| crystal | space group | case | experimental value | functional | remark | result |
|---|---|---|---|---|---|---|
| Pb2SiSe4 | P21/c | - | volume = 27.97 Å³/atom (diffraction) | r2SCAN+rVV10 | - | volume 28.4 Å³ per atom |
| monoclinic Mg6Se5S | C2/m | - | - | diffusion Monte Carlo on cohesion (with LDA's fixed nodes, against r2SCAN+rVV10) | - | correction by diffusion Monte Carlo to the cohesive energy -0.18 eV per atom |
| zinc-blende CdS | F-43m | (110) surface | - | r2SCAN+rVV10 | - | surface energy 0.58 J/m² |
| Rb2Sr3I8 | R-3m | - | - | r2SCAN | - | bulk modulus 10 GPa |
| monoclinic Fe(C4H8O2)Cl2·2H2O | P2_1/c | - | - | r2SCAN+rVV10 | - | formation energy -0.65 eV per atom |
| tetragonal Li2SrP2 | I4/mmm | - | - | HSEsol | - | calculated band gap 0.54 eV |
| cubic TiSiO4 | F-43m | - | - | r2SCAN | - | volume 20.5 Å³ per atom |
| rhombohedral Hf2ZrC2 | R-3m | - | - | r2SCAN | - | calculated band gap 0.00 eV |
| orthorhombic SrCaCuGe3 | Fmmm | - | - | r2SCAN | - | shear modulus 46 GPa; Young's modulus 109 GPa |
| rhombohedral ScTiN2 | R-3m | - | - | r2SCAN | - | bulk modulus 254 GPa |
| Mg2SnSiN4 | I-42m | (111) surface | - | r2SCAN | may be polar | surface energy 2.26 J/m² |
| orthorhombic AgMgPO4 | Cmcm | - | - | HSE06 | - | calculated band gap 3.71 eV |
| Cs5AgO2Te | P4/mmm | (201) surface | - | r2SCAN | may be polar | surface energy 0.23 J/m² |
| LiF | - | - | - | PBEsol-1/2 | - | excess of the least direct gap over the band gap in PBEsol-1/2 0.00 eV |
| triclinic BiZrO4 | P-1 | - | - | r2SCAN | - | mass that the first step gives off as O2 1.3 % |
| orthorhombic Ta3BeB3 | Imm2 | - | - | r2SCAN | - | volume 10.6 Å³ per atom |